{"compound": "Ga2TlMg4Na", "space_group": "I4/mcm", "method": "r2SCAN meta-GGA", "enthalpy of formation [eV atom⁻¹]": -0.05}
{"compound": "Ga3Ta5", "space_group": "I4/mcm", "measured": "formation enthalpy -226.4 kJ/mol (powder, direct synthesis calorimetry at 1373 K)", "method": "r2SCAN meta-GGA", "enthalpy of formation [eV atom⁻¹]": -0.33}
{"compound": "Li5N2H2Br", "space_group": "I4/mmm", "method": "r2SCAN meta-GGA", "enthalpy of formation [eV atom⁻¹]": -0.77}
{"compound": "SrNiSb", "space_group": "P-6m2", "method": "r2SCAN+rVV10", "enthalpy of formation [eV atom⁻¹]": -0.72}
{"compound": "Ga5Sr5Si3H2", "space_group": "R3m", "method": "DFT (PBEsol)", "enthalpy of formation [eV atom⁻¹]": -0.51}
{"compound": "LiSr2CoH6", "space_group": "Fm-3m", "method": "r2SCAN+rVV10", "enthalpy of formation [eV atom⁻¹]": -0.58}
{"compound": "RbBiO2", "space_group": "C2/c", "method": "r2SCAN meta-GGA", "enthalpy of formation [eV atom⁻¹]": -1.47}
{"compound": "ScHf2Ru3Si3", "space_group": "Amm2", "method": "r2SCAN+rVV10", "enthalpy of formation [eV atom⁻¹]": -0.99}
{"compound": "ZnSi5P4", "space_group": "I4/m", "method": "r2SCAN meta-GGA", "enthalpy of formation [eV atom⁻¹]": 0.17}
{"compound": "Rb2U2O7", "space_group": "C2/m", "measured": "Rb2U2O7 (phase not stated): formation enthalpy -3232 kJ/mol (298.15 K, solution calorimetry)", "method": "r2SCAN meta-GGA", "enthalpy of formation [eV atom⁻¹]": -3.02}
{"compound": "SnNa2GeF6", "space_group": "R3m", "method": "r2SCAN meta-GGA", "enthalpy of formation [eV atom⁻¹]": -2.59}
{"compound": "AlIn3AsP3", "space_group": "Pmm2", "method": "HSE06 hybrid DFT", "enthalpy of formation [eV atom⁻¹]": -0.42}